{"formula": "cubic diamond (C)", "measured": "volume = 5.67 Å³/atom (diffraction)", "xc": "r2SCAN meta-GGA", "average volume per atom [Å³/atom]": 5.6}
{"formula": "ScB2N3", "sg": "#12", "xc": "DFT (PBE)", "shortest interatomic distance d_min [Å]": 1.437}
{"formula": "Pd7Ga3", "sg": "C2/m", "case": "(010) surface, 8.2 Å film", "xc": "r2SCAN meta-GGA", "work function φ [eV]": 4.64}
{"formula": "ThCu2", "sg": "#191", "xc": "PET-MAD-S 1.6 (machine-learned potential)", "formation energy per atom [eV per atom]": -0.17}
{"formula": "Na4SnO3", "sg": "P1", "case": "neutral Na vacancy (site 4 of 4), 32-atom cell", "xc": "DFT (PBEsol)", "avg. 1NN radial relaxation around the defect (+ outward, − inward) [Å]": 0.260, "maximum host-atom displacement Δr_max [Å]": 0.312}
{"formula": "CuAu-ordered GaSb0.5As0.5", "xc": "r2SCAN meta-GGA", "Hill shear modulus [GPa]": 42.76, "isotropic Young's modulus in the Voigt–Reuss–Hill (VRH) scheme [GPa]": 105.1, "Poisson's ratio (Voigt–Reuss–Hill average)": 0.229, "longitudinal acoustic velocity (polycrystalline average) [km s⁻¹]": 4.733, "shear sound speed (polycrystalline) [km s⁻¹]": 2.807, "Debye temperature Θ_D from the average sound velocity [K]": 313.6}
{"formula": "HfTiS4", "sg": "P2/m", "case": "sheet, 1 layer", "xc": "PBE+D3(BJ)", "E_vac − E_CBM [eV]": 5.63}
{"formula": "Si4GeC3", "sg": "#215", "case": "point defect Si_C^0, 64-atom cell", "xc": "DFT-LDA", "density of states within about 0.4 eV of the Fermi energy [states/eV per atom]": 0.104}